DFT results

Within optB86b-vdW, argon (Fm-3m) (at 4.5 GPa) is found to have a reciprocal of the direction-averaged inverse hole effective mass of 1.521 mₑ. Within r²SCAN, B1 cadmium telluride (-1.5% biaxial strain in the (111) plane) is found to have a cell volume per atom of 28 A^3/atom. In the lab, unstrained CdTe (F-43m) shows a volume of 34.01 Å³/atom (diffraction). Within r²SCAN, MgBe7S5Se3 (P3m1) is found to have a photon energy at which the absorption coefficient reaches 10 μm⁻¹ of 5.245 eV, a reflectance at 589 nm of 16.60 %, a 589 nm refractive index of 2.375, a k (589 nm) of 0.000, a 193 nm refractive index of 3.893 and a k (193 nm) of 1.280. AgCu (P4/mmm) was studied in SevenNet-l3i5 (machine-learned potential), where its cell volume per atom equals 15 A^3/atom. RhCoNi2Pt2 (P1) (on the lattice of RhCoNi2Ag2) was studied in PBEsol, where its mean nearest-neighbour distance equals 2.546 Å and its average nearest-neighbor distance at the 12-coordinate Pt site equals 2.686 Å. Within BEEF-vdW, CdGa3 (Cmmm) (-2% uniaxial strain along [010]) (remark: doubtful) is found to have a Fermi-surface average of vF of 11.03 10⁵ m/s and a ΔE vs. the undeformed cell of 0.752 meV/atom. HfFeAl5 (P4/mmm) (at 2.5 GPa) was studied in PET-OMAD-S (machine-learned potential), where its cell volume per atom equals 15 A^3/atom. Within PBEsol, AgGaGeSe4 (I-4) is found to have a lowest zone-center optical phonon frequency (negative if imaginary) of 51.07 cm^-1. CuV2Se4 (C2/m) was studied in MACE-MPA-0 (machine-learned potential), where its lowest zone-center optical phonon frequency (negative if imaginary) equals 52.87 cm^-1. Within r2SCAN+D3(BJ), Ti2S3Te (P3m1) (at 4 GPa) is found to have a lattice constant a of 3.420 Å, a unit-cell parameter c of 11.43 Å, a mass per unit volume of 4.582 g cm⁻³, a mean nearest-neighbour distance of 2.449 Å, a d_min(S–first shell) of 2.356 Å and a maximum distance from S to its first-shell neighbors of 2.416 Å. molybdenum disilicide (P4/mmm) was studied in WC, where its formation energy from the elements equals -0.1 eV/atom. In the lab, MoSi2 (I4/mmm) shows a formation enthalpy of -134 kJ/mol (298 K). AgNi3Cu2 (P-3m1) (on the lattice of CoNi3Cu2) was studied in PET-OMat-S (machine-learned potential), where its bulk modulus K equals 255 GPa.